Computed values

compound & space group & functional & remark & result & experimental value \\
\hline
Zr2NiN & Cmcm & r2SCAN & metallic, and in good metals electrons carry most of the heat & B/G 2.69; longitudinal sound velocity 6.12 km/s; transverse sound velocity 3.05 km/s; mean acoustic wave velocity 3.42 km/s; Debye temperature (ΘD) 418 K; minimal lattice thermal conductivity (k_min) 1.1 W/mK & - \\
Cl6 K1 Rb1 Th1 & P-31c, no. 163 & r2SCAN+rVV10 & - & absolute value of the nuclear quadrupole coupling constant of potassium 1.16 MHz; max. NQR freq. (K) 0.579 MHz; electric field gradient Vzz at Th 6.89 ×10²¹ V/m²; electric field gradient asymmetry η at the thorium nucleus 0.00; absolute value of the nuclear quadrupole coupling constant of thorium 518 MHz; max. NQR freq. (Th) 156 MHz & - \\
CeMg & P4/mmm & r2SCAN & - & electric field gradient Vzz at Mg -0.09 ×10²¹ V/m²; electric field gradient asymmetry η at the magnesium nucleus 0.00; absolute value of the nuclear quadrupole coupling constant of magnesium 0.429 MHz; max. NQR freq. (Mg) 0.129 MHz & - \\
O12 Pa2 Y5 & C2/m, no. 12 & r2SCAN shifted to the HSE06 gap & - & b-axis refractive index at 589 nm 1.43; index of refraction at 589 nm for light polarized 13° from the c-axis 2.01; index of refraction at 31° to the a-axis for a wavelength of 589 nm 2.10 & - \\
Ca4 La1 Sr1 & P4/mmm, no. 123 & r2SCAN & - & Im ε_inter at ħω = 3 eV 2.9; Im ε_inter at ħω = 5 eV 2.2 & - \\
PdCu4Au3 & Pmma & r2SCAN & - & ΔEf -0.09 eV atom⁻¹ & - \\
Cu2MnGeSe4 & Pmn21 & HSE06 & - & theoretical minimum direct band gap 1.32 eV & band gap = 1.48 eV \\
Mg3Pd2Cu & Cmmm & r2SCAN & - & elastic stiffness constant C11 164 GPa; elastic stiffness constant C12 32.2 GPa; elastic stiffness constant C13 83.7 GPa; elastic stiffness constant C22 162 GPa; elastic stiffness constant C23 83.7 GPa; elastic stiffness constant C33 114 GPa & - \\
As1 In1 Y2 & Cmcm, no. 63 & r2SCAN+rVV10 & - & plasma frequency ωp 2.87 eV; root-mean-square Fermi velocity 3.92 ×10⁵ m/s; product of electrical resistivity ρ and carrier mean free path λ 25.3 ×10⁻¹⁶ Ω m²; minimum plasma energy ħω_p 1.53 eV; ωp,max 3.59 eV; resistivity–mean free path product along the best axis 17.6 ×10⁻¹⁶ Ω m² & - \\
Cu2HfGa & P63/mmc & r2SCAN & - & electric field gradient Vzz at Cu -0.64 ×10²¹ V/m²; electric field gradient asymmetry η at the copper nucleus 0.00; absolute value of the nuclear quadrupole coupling constant of copper 3.39 MHz; max. NQR freq. (Cu) 1.69 MHz; electric field gradient Vzz at Hf -4.55 ×10²¹ V/m²; electric field gradient asymmetry η at the hafnium nucleus 0.00 & - \\
Co1 In1 & P6/mmm, no. 191 & r2SCAN+SOC & - & Co orbital moment for magnetization along the c axis 0.083 μ_B; orbital moment μL of Co for spins parallel to the a axis 0.083 μ_B & - \\
TaO2 & I41/amd & r2SCAN & - & R(450 nm) 39 %; R(550 nm) 71 %; R(633 nm) 69 %; R(650 nm) 69 % & - \\